Computed values

Crystal, Symmetry, System, Theory, Result, expt.
HgY, "R-3m, #166", -, WC, computed band gap 0.00 eV, -
A-type Y2O3, "P-3m1, #164", -, LDA+U, computed band gap 4.12 eV, "Y2O3 (bixbyite, Ia-3): band gap = 5.5 eV"
FeRbF4, "P4/mmm, #123", +1% (001) biaxial strain, PBEsol, computed band gap 1.15 eV, -
FeLaCa2O6, "R-3, #148", at the lattice parameters of Sr2LaFeO6, PBE, mean distance to the nearest neighbour 2.069 Å; mean distance from the Ca site to its 6 nearest neighbours 2.451 Å, -
Ti2NiFeO6, "R3, #146", -, PET-OMat-S (machine-learned potential), volume 10.6 Å³ per atom, -
SnZrSe4, -, "2D sheet, ΔL/L0 = +2.4% along the in-plane direction orthogonal to a shortest lattice vector, other dimensions clamped", PBEsol, density of states within about 0.2 eV of the Fermi level 0.214 states/eV per atom, -
dolomite-type SrB2SnO6, -, +1% (0001) biaxial strain, PBE, lattice constant a 5.050 Å; lattice constant c 16.91 Å; density 4.322 g/cm³; mean distance to the nearest neighbour 1.579 Å; shortest distance from O to its first shell of neighbours 1.390 Å; longest distance from O to its first shell of neighbours 1.390 Å, "unstrained SrB2SnO6 (R-3): a = 4.941, c = 16.768 Å (diffraction)"
HfCd2GeO6, "R3, #146", under an applied pressure of 4 GPa, HSE06@PBE, computed band gap 3.89 eV, -
MoReNa2O6, "R-3, #148", "+3.6% shear, axes [1-100] and [0001]", r2SCAN+rVV10, density of states within about 0.2 eV of the Fermi level 0.278 states/eV per atom, -
tiemannite (HgSe), -, +2.4% (111) biaxial strain, PBEsol, volume 29.8 Å³ per atom, unstrained HgSe (F-43m): volume = 28.15 Å³/atom (diffraction)
Ag2Lu, "I4/mmm, #139", -, PBEsol, volume 19.5 Å³ per atom, -
VNbTa2C3, "R3m, #160", -, MACE-MPA-0 (machine-learned potential), lowest optical phonon at the zone centre (negative if imaginary) 77.13 cm⁻¹, -
ordered Ge0.25Si0.75, "C2, #5", -, r²SCAN, lattice constant a 9.491 Å; lattice constant b 6.718 Å; lattice constant c 6.716 Å; density 3.437 g/cm³; mean distance to the nearest neighbour 2.343 Å; β of the conventional cell 134.9 °, -
ordered W0.5Mo0.5O3, "P21, #4", -1% (001) biaxial strain, PBEsol, "energy relative to the unstrained cell 0.321 meV/atom; mean in-plane stress, positive in tension -0.484 GPa", -
InAgO, C2/m, -, LDA, density of states within about 0.4 eV of the Fermi level 0.116 states/eV per atom, -
AlMn4SiO8, "P-1, #2", -, PBE+U, formation energy -2.53 eV per atom, -